Computed values

Compound  Symmetry  System  expt.  Functional  Remark  Result
Ge2TeS3  C2, No. 5  -  -  HSEsol  -  calculated minimum direct energy gap 2.674 eV; median photon energy of the optical transitions 5.965 eV
chalcopyrite AgAlS2  -  +2% equibiaxial strain in (100)  unstrained AgAlS2 (I-42d): volume 20.80 Å³/atom (diffraction)  DFT (r2SCAN)  -  mean atomic volume 21.4 Å³ per atom
NaLaSi2O6  P4/mmm, No. 123  -  -  DFT (r2SCAN)  doubtful  mh* (harmonic average over directions) 1.155 mₑ
NaOsBr6  R-3m, No. 166  under an applied pressure of 1 GPa  -  hybrid DFT (HSE06)  -  calculated band gap 0.96 eV